First-principles data

Within HSE06 hybrid DFT, MgFePt2 (#123) (biaxially strained by +0.5% in the (001) plane) is found to have a net magnetization of 1.02 μB/atom. Ba2OsBiO6 (#148) (1.5 GPa) was studied in r2SCAN+rVV10 (remark: not the ground state), where its net magnetization equals 0.30 μB/atom. Within optPBE-vdW, Ir2NiAg2 (#166) is found to have a net magnetization of 0.04 μB/atom. Within TM, Zr3FeRh2 (#123) is found to have a net magnetization of 0.15 μB/atom. ZnCrP2O7 (P1) was studied in HSE06 hybrid DFT, where its net magnetization equals 0.36 μB/atom. Within PBEsol+SOC, TiRhNi2 (I4/mmm) (on the lattice of TiRhCu2) is found to have a net magnetization of 0.23 μB/atom. Within HSE06 hybrid DFT, BaVNiP2 (#119) (+1.6% equibiaxial strain in (110), other strain components zero) is found to have a net magnetization of 0.21 μB/atom. Within DFT (PBEsol), HfRh2Co (#123) is found to have a net magnetization of 0.13 μB/atom. Fe3Ni2 (C2/m) was studied in DFT (PBEsol), where its net magnetization equals 1.74 μB/atom. Experimentally, Fe0.6Ni0.4 (alloy, Fm-3m) has a saturation moment per atom of 1.78 μB (magnetisation). MnO (#131) was studied in PBEsol+SOC (remark: not the ground state), where its net magnetization equals 1.60 μB/atom. Within HSE06 hybrid DFT, Au2RuBr6 (#148) (in the Ag2RuBr6 lattice) is found to have a net magnetization of 0.22 μB/atom. Within DFT (PBEsol), HfCoNiIn (I-4m2) is found to have a net magnetization of 0.00 μB/atom. Within MGGAC, GdVO4 (P4/nbm) (-2% uniaxial strain along [110]) is found to have a net magnetization of 1.17 μB/atom. L12 CrPd3 (+2.25% [110]/[001] shear strain) was studied in DFT (PBEsol) (remark: not the ground state), where its net magnetization equals 0.62 μB/atom. Within TASK, KLa2RuO6 (#12) (remark: not the ground state) is found to have a net magnetization of 0.30 μB/atom. D019 Fe3Sn (P63/mmc) (+1% uniaxial strain along [1-100]) was studied in BLYP, where its net magnetization equals 1.78 μB/atom. As measured, Fe3Sn (P63/mmc) has a net moment of 1.7 μB/atom (at 2 K, by SQUID magnetometry, on a single crystal). NaNiO2 (#14) (+3% [100]/[010] shear strain) was studied in vdW-DF-C09, where its net magnetization equals 0.25 μB/atom. MgMnC2O6 (R-3) (-1% biaxial strain in the (10-10) plane) was studied in DFT (PBEsol), where its net magnetization equals 0.50 μB/atom. CrF3 (#167) was studied in DFT (PBEsol), where its net magnetization equals 0.75 μB/atom. Ir2AsPO8 (#44) was studied in HSE06 hybrid DFT, where its net magnetization equals 0.00 μB/atom. ScTiAg2 (#51) was studied in DFT (PBEsol) (remark: doubtful), where its net magnetization equals 0.22 μB/atom. Ti3Mn2Fe (P4/mmm) (+3% biaxial strain in the (001) plane, other dimensions held) was studied in DFT-LDA, where its net magnetization equals 0.14 μB/atom. Within optB88-vdW+SOC, YCo (#63) (in the YGe lattice) is found to have a net magnetization of 0.22 μB/atom. Experiment gives YCo (amorphous) a saturation moment per atom of 0.3 μB (film, 4.2 K). Within DFT (PBEsol), LaFe2SbAs (Cmcm) is found to have a net magnetization of 0.71 μB/atom.